According to HSE, Sc2In2P3F3 (C2, No. 5) (ε = +3% along [010], all other strain components zero) has a calculated band gap of 1.3 eV.
According to HSE, Y2NBi (P4/nmm, No. 129) (under +4.5% shear between [100] and [001]) has a calculated band gap of 0.0 eV.
According to GGA-PBEsol, Fe3Cu5 (P2/m) (at 16 GPa) (remark: doubtful) has a calculated band gap of 0.0 eV.
According to r2SCAN+D4, C12H12Br2Cl2AgN2 (P-1, No. 2) (remark: doubtful: the cells may be in different spin or electronic states, so their differences needn't come from the stated change) has a calculated band gap of 0.0 eV.
At the GGA-PBEsol level, Hg4STe3 (R3m) shows a calculated band gap of 0.0 eV.
According to r²SCAN, CoPt2NiAl4 (Cmmm, No. 65) has a calculated band gap of 0.0 eV.
At the DFT-LDA level, ordered In0.6Al0.4P (R3m, No. 160) (-3% (11-20) biaxial strain, out-of-plane dimension fixed) shows a calculated band gap of 0.7 eV. Experimentally, In0.6Al0.4P (alloy, P63mc) has a band gap of 2.23 eV (nanostructure, 300 K, photoluminescence).
According to HSE, Ba2CoLiN (P4/mmm, No. 123) (using the Ba2CoAgN cell parameters) has a calculated band gap of 0.0 eV.